First-principles data

According to optPBE-vdW, BaCeCo2O6 in No. 123 has an electronic density of states near the Fermi level (within about 0.2 eV) of 0.742 states/eV per atom and a spin polarisation near the Fermi level of -54.49 %.

At the WC level, Ca2MgNi4Al3 in P-4m2 (+0.8% uniaxial strain along [001]) (remark: doubtful) shows an electronic density of states near the Fermi level (within about 0.2 eV) of 0.592 states/eV per atom.

At the DFT (r2SCAN) level, Ta3V2CN4 in No. 156 shows an electronic density of states near the Fermi level (within about 0.2 eV) of 0.336 states/eV per atom.

At the DFT (PBEsol) level, Co2Pd2Cu3 in No. 44 shows an electronic density of states near the Fermi level (within about 0.2 eV) of 1.038 states/eV per atom, a spin polarisation near the Fermi level of -70.22 % and a largest local magnetic moment (spin contribution) of 1.833 Bohr magnetons.

According to DFT (PBEsol), Mn5Te4 in No. 87 (spin-restricted) has an electronic density of states near the Fermi level (within about 0.2 eV) of 1.385 states/eV per atom and a ΔE vs. FM start of 127.5 meV per Mn atom.

At the DFT (PBEsol) level, B19 TiAu martensite shows an electronic density of states near the Fermi level (within about 0.2 eV) of 0.977 states/eV per atom, a Fermi-surface average of vF of 3.149 10⁵ m/s, a spin polarisation near the Fermi level of 7.56 % and a largest local magnetic moment (spin contribution) of 0.411 Bohr magnetons. In experiments on it, the ordered moment is 0.15 μB (orthorhombic Pmma, for Ti, neutron diffraction).

According to DFT (LDA), triiron aluminide in No. 225 (under uniaxial strain of -0.75% in the [110] direction) has an electronic density of states near the Fermi level (within about 0.2 eV) of 1.220 states/eV per atom, a Fermi-surface average of vF of 1.797 10⁵ m/s, a spin polarisation near the Fermi level of 13.03 %, a largest local magnetic moment (spin contribution) of 2.172 Bohr magnetons, a magnetocrystalline anisotropy energy E_MCA (positive favors an easy axis) of -0.005 meV per atom and a Ku of -0.079 MJ/m³. When unstrained Fe3Al (D03, Fm-3m) is measured, the magnetic anisotropy constant is -0.008 MJ/m³ (300 K, ordered). When unstrained Fe3Al (Fm-3m) is measured, the ordered moment is 1.46 μB (for Fe, Fe II site, average).

According to DFT (PBEsol), Ta2MoOs in No. 225 (constrained to the Ta2MoFe lattice) has an electronic density of states near the Fermi level (within about 0.2 eV) of 0.284 states/eV per atom, a Fermi-surface average of vF of 5.039 10⁵ m/s, an isotropic shear modulus μ (Hill approximation) of 170.1 GPa, a Young's modulus (Voigt–Reuss–Hill average) of 441.9 GPa, a C11 of 642.6 GPa and a C12 of 227.3 GPa.

According to DFT (r2SCAN), ZrCu2Si in P63/mmc has an electronic density of states near the Fermi level (within about 0.2 eV) of 0.145 states/eV per atom.

At the rMS-RPBEl level, TiRu2Al5 in No. 47 shows an electronic density of states near the Fermi level (within about 0.2 eV) of 0.310 states/eV per atom.

At the DFT (LDA) level, Fe6InSi in No. 166 (spin-restricted) shows an electronic density of states near the Fermi level (within about 0.2 eV) of 1.968 states/eV per atom and a total energy with respect to the ferromagnetically initialised solution of 118.9 meV per Fe atom.

At the DFT (r2SCAN) level, FeCo3Ni3 in I4mm shows an electronic density of states near the Fermi level (within about 0.2 eV) of 0.740 states/eV per atom, a spin polarisation near the Fermi level of -64.99 % and a largest local magnetic moment (spin contribution) of 2.927 Bohr magnetons.